DFT results

## Hf3N4 (space group Fd-3m)
DFT-PBEsol results
remark: doubtful
static dielectric constant κ: 63.8
expt.: Hf3N4 (amorphous): static permittivity 30 (film, grown by atomic layer deposition)

## ScLaO3 (space group R-3c, #167), keeping the LaAlO3 lattice
DFT-PBEsol results
static dielectric constant κ: 50.8
expt.: unstrained ScLaO3 (Pnma): static permittivity 30 (298 K)

## vacancy-ordered double perovskite TiK2Cl6
DFT-PBEsol results
static dielectric constant κ: 10.8

## wurtzite GaN (space group P63mc)
PBE+D3(BJ)-ATM results
static dielectric constant κ: 10.6
expt.: static permittivity 9 (wurtzite)

## beta-Si3N4, P63 starting geometry
DFT (r2SCAN) results
static dielectric constant κ: 7.7
expt.: static permittivity 7.9 (β, ceramic, 298 K)

## Na2HCl (space group R-3m, #166), +3% equibiaxial strain in (0001), other strain components zero
DFT-PBEsol results
static dielectric constant κ: 11.3

## AlN (space group F-43m, #216)
DFT-PBE results
static dielectric constant κ: 8.5
expt.: AlN (F-43m): static permittivity 8.07 (film, from the ellipsometric dielectric function)

## BeCd2S3 (space group P3m1, #156)
DFT-PBEsol results
static dielectric constant κ: 9.9